Task: estimate the MACE-MPA-0 (machine-learned potential) result for the lithium silver telluride LiAgTe in P4/nmm.
Answer: K0 43 GPa

Task: estimate the rSCAN result for Hf₂N₂O in C2/c.
Answer: electron effective mass m* 0.78 m_e

Task: estimate the PBE+D3(BJ) result for Cd2GeZnS4 in Amm2 (at 6 GPa).
Answer: lattice parameter a 5.196 Å, length of lattice vector b 7.375 Å, length of lattice vector c 7.409 Å, mass density 5.744 g/cm3, mean NN distance 2.545 Å and mean distance between the S site and its first-shell neighbors 2.580 Å

Q: What does PET-OMat-S (machine-learned potential) give for the La-Sn compound La₅Sn₃ in P6₃/mcm?
A: The ΔHf is -0.71 eV per atom.

Q: What does DFT-PBE give for Y₂Ca₂CAs₂ in P6̄m2 (remark: doubtful: it includes the strain energy of another functional's geometry)?
A: The ΔHf is -0.64 eV per atom.

Q: What does PBE+U give for Fe₂CuSb₂O₈ in P1̄?
A: The lattice parameter a is 5.371 Å, the length of lattice vector b is 5.439 Å and the length of lattice vector c is 6.326 Å.

Task: estimate the revPBE result for lutetium monosulfide in P6₃mc (remark: doubtful: it includes the strain energy of another functional's geometry).
Answer: ΔHf -1.25 eV per atom
As measured, LuS (Fm-3m) has a formation enthalpy of -416.6 kJ/mol (powder, 298 K, Knudsen effusion mass spectrometry with Gibbs-Duhem integration).

Task: estimate the r2SCAN+D3(BJ) result for chromium(VI) oxide in Ama2.
Answer: average volume per atom 13.9 Å³/atom
Experiment gives it a volume of 14.71 Å³/atom (diffraction).

Q: What does PW91 give for yttrium monotelluride in P6₃/mmc?
A: The average volume per atom is 29.5 Å³/atom.
Experimentally, YTe (Fm-3m) has a volume of 28.57 Å³/atom (diffraction).

Task: estimate the PBE+D3(BJ) result for WTaS3Se in Cm.
Answer: Ta-site bond length averaged over the 6 nearest neighbours 2.481 Å

Q: What does DFT (r2SCAN) give for fcc nickel (ferromagnetic order)?
A: The net magnetic moment μ is 0.68 μB per atom.
As measured, Ni (Fm-3m) has a saturation moment per atom of 0.6 μB (bulk).

Q: What does DFT-PBEsol give for FeTeSe in Pmn21 (+0.75% uniaxial strain along [010])?
A: The E_strain is 0.530 meV per atom and the uniaxial stress (tension positive) is 1.308 GPa.

Q: What does MACE-MPA-0 (machine-learned potential) give for ordered Cd₀.₅Hg₀.₅Te in P4̄m2?
A: The softest optical mode frequency at q = 0 (negative if unstable) is 27.36 cm^-1.

Task: estimate the MS2 result for a 2D sheet of MoSSe (+1.6% in-plane uniaxial strain perpendicular to the shortest lattice vector) (remark: doubtful).
Answer: conduction band minimum below the vacuum level 4.52 eV

Task: estimate the DFT-PBEsol result for ordered Zr₀.₅Hf₀.₅O₂ in P4̄m2 (+2% biaxial strain in (001), no Poisson relaxation).
Answer: mean NN distance 2.084 Å, shortest O–neighbor distance in the first coordination shell 2.078 Å and distance from O to its farthest first-shell neighbor 2.089 Å

Q: What does DFT (r2SCAN) give for ordered Hf₀.₅Zr₀.₅ in P6̄m2 (biaxial ε∥ = -3%, (0001) plane)?
A: The average volume per atom is 22.0 Å³/atom.